Within PET-MAD-S 1.6 (machine-learned potential), ordered Ta0.75Nb0.25C [Pmm2] is found to have a volume per atom of 11.6 Å³ per atom.

In3PAs2 [I-4m2] was studied in LDA, where its volume per atom equals 26.7 Å³ per atom.

Within PBEsol, chalcopyrite Sb2SnZn (at 2 GPa) is found to have a volume per atom of 29.9 Å³ per atom.

CoFe [R-3m] was studied in EAM (force field), where its volume per atom equals 11.3 Å³ per atom. Measurements on CoFe (Pm-3m) find a volume of 11.66 Å³/atom (diffraction).